Crystal & Symmetry & Case & Theory & Remark & Result & experimental value \\
\hline
GaAlAsSb & Pmc2_1 & - & HSE06 & - & softest optical mode frequency at q = 0 (negative if unstable) 54.36 cm^-1 & - \\
In2O3 & R-3 & - & DD-r2SCANH & - & calculated bandgap energy 3.70 eV & In2O3 (cubic bixbyite, Ia-3): band gap = 2.9 eV \\
AuSn2Sb & R-3m & - & PET-OMAD-S (machine-learned potential) & - & softest optical mode frequency at q = 0 (negative if unstable) 70.67 cm^-1 & - \\
Mg3HgSe4 & P-43m & (111)-plane biaxial strain: +2.4% & r²SCAN & without LO-TO splitting & highest optical phonon frequency at Γ 291 cm^-1 & - \\
Sc3Ru2Ga & P4/mmm & - & optPBE-vdW & - & heat of formation -0.66 eV per atom & - \\
WPdNi2Ge2 & P4mm & - & SCAN & doubtful: it includes the strain energy of another functional's geometry & heat of formation -0.13 eV per atom & - \\
Zn3SeTe2 & I-4m2 & - & GGA-PBEsol & - & hole effective mass (harmonic mean over directions) 0.189 mₑ; VRH shear modulus G 25.15 GPa; Young's modulus (Voigt–Reuss–Hill average) 65.41 GPa; single-crystal elastic constant C11 95.13 GPa; single-crystal elastic constant C12 26.18 GPa & - \\
ScNi2P2 & I4/mmm & - & HSE06 & - & near-Fermi-level density of states (DOS, window half-width ≈ 0.2 eV) 0.206 states/eV per atom & - \\
InAlS2 & I4/mcm & - & LDA & doubtful: it includes the strain energy of another functional's geometry & heat of formation -0.92 eV per atom & - \\
ZrTaP & P-62m & - & HSE06 & - & near-Fermi-level density of states (DOS, window half-width ≈ 0.2 eV) 0.659 states/eV per atom & - \\
TaIn3 & I4/mmm & - & optB88-vdW & without LO-TO splitting & highest optical phonon frequency at Γ 157 cm^-1 & - \\
HfTaGa & Fmmm & - & GGA-PBEsol & - & room-temperature resistivity 29.4 micro-ohm cm & - \\
CdP2 & I4_122 & - & LDA & - & heat of formation -0.11 eV per atom & - \\
Mn2Fe2PdPt & P2/m & - & r²SCAN & not the ground state; doubtful: two programs disagree under PBEsol & density 10.24 g/cc; average distance from each atom to its closest neighbor 2.611 Å; β (conventional cell) 90.93 deg & - \\
TaV3Ga2C2 & P3m1 & - & MACE-MPA-0 (machine-learned potential) & - & cell volume per atom 12.6 Å3/atom & - \\
SbAlNP & P2221 & - & r²SCAN & - & density 4.367 g/cc; average distance from each atom to its closest neighbor 2.149 Å; lattice parameter a 5.045 Å; lattice parameter b 5.636 Å; lattice constant c 5.182 Å; mean Sb-site bond distance (CN = 4) 2.521 Å & - \\